Computed values

compound	symmetry	case	theory	remark	result	experiment
Mn16GaGe	C2/m	-	r2SCAN-L	-	density of states within about 0.4 eV of the Fermi level 1.204 states/eV per atom	-
Rh3W	I4/mmm	-	vdW-DF-cx	-	volume 14.1 Å³/atom	Rh3W (P63/mmc): volume 14.00 Å³/atom (diffraction)
HfLiNi4	F-43m	-	DFT (r2SCAN)	-	density of states within about 0.2 eV of the Fermi level 0.808 states/eV per atom; shear modulus (Hill average) 80.02 GPa; Young's modulus (Hill average) 207.1 GPa; elastic constant C11 253.4 GPa; elastic constant C12 125.1 GPa; elastic constant C44 92.80 GPa	-
AuCsSe2	P4/mbm	-	MACE-MPA-0+D3(BJ) (machine-learned potential)	-	volume 32.3 Å³/atom	-
MgHg3STe3	Amm2	-	DFT (r2SCAN)	-	energy of formation -0.38 eV/atom	-
FNbO3Tl2	I4mm	-	LAK	doubtful	mean electron mass 0.51 m_e	-
PSb3Ti	Pm	+3% uniaxial strain along [010]	DFT (LDA)	-	density of states within about 0.2 eV of the Fermi level 0.729 states/eV per atom; energy relative to the unstrained cell 5.490 meV/atom; uniaxial stress, positive in tension 1.806 GPa	-
CaBi2TiO6	R3	at 16 GPa	hybrid DFT (HSE06)	-	computed band gap 3.84 eV	-
Al4CoIr5	P4/mmm	-	BEEF-vdW	-	density of states within about 0.2 eV of the Fermi level 0.495 states/eV per atom; spin polarisation near the Fermi level -56.34 %; largest spin moment on one atom 2.029 μB	-
Ca2Cu6P5	I4/mmm	-0.8% biaxial strain in the (001) plane	DFT (r2SCAN)	-	volume 14.8 Å³/atom	-
4H-SZn	-	+1.8% shear strain between [0001] and [1-100]	hybrid DFT (HSE06)	-	computed smallest direct gap 3.306 eV; energy relative to the unstrained cell 0.626 meV/atom; shear stress 0.532 GPa	unstrained SZn (4H, P63mc): band gap 3.85 eV
SrCu2O2	I41/amd	-	PBEsol+U+D3(BJ)	-	computed band gap 2.03 eV	band gap 3.3 eV (298 K)
SrNbF6	Fm-3m	-2.4% uniaxial strain along [110]	DFT (LDA)	-	volume 20.0 Å³/atom	-
NbO4V	Pmn21	-	hybrid DFT (HSE06)	-	energy of formation -2.67 eV/atom	-
Al6LaLuMn2	Fm-3m	-	DFT (r2SCAN)	-	volume 18.8 Å³/atom	-
CuGeSbSe	R3m	-	MACE-MPA-0 (machine-learned potential)	-	volume 25.3 Å³/atom	-
SbTeSe4	C2	-	optPBE-vdW	doubtful: it includes the strain energy of another functional's geometry	energy of formation -0.06 eV/atom	-
InO4V	I41/a	+4.5% shear strain between [100] and [001]	DFT (PBEsol)	-	energy relative to the unstrained cell 2.074 meV/atom; shear stress 1.348 GPa	-
Co2Ga4IrPd	C2/m	C2/m order	hybrid DFT (HSE06)	-	computed band gap 0.00 eV	-
chalcopyrite AgGaS2	-	-	HSE06@PBE	-	computed smallest direct gap 2.210 eV	band gap 2.6 eV (chalcopyrite, direct, approximate)
CuInTe2	Pmn21	+3% biaxial strain in the (001) plane	PET-OMAD-S (machine-learned potential)	-	volume 30.3 Å³/atom	unstrained CuInTe2 (I-42d): volume 29.33 Å³/atom (diffraction)
In2SnF6	Fm-3m	-	DFT (PBEsol)	-	mean electron mass 0.56 m_e	-
LiY2RuO6	C2/m	at 10 GPa	hybrid DFT (HSE06)	-	volume 10.5 Å³/atom	-
In4AlGa5As8Bi2	C2	-	DFT (r2SCAN)	-	shortest distance from As to its first shell of neighbours 2.491 Å; longest distance from As to its first shell of neighbours 2.641 Å	-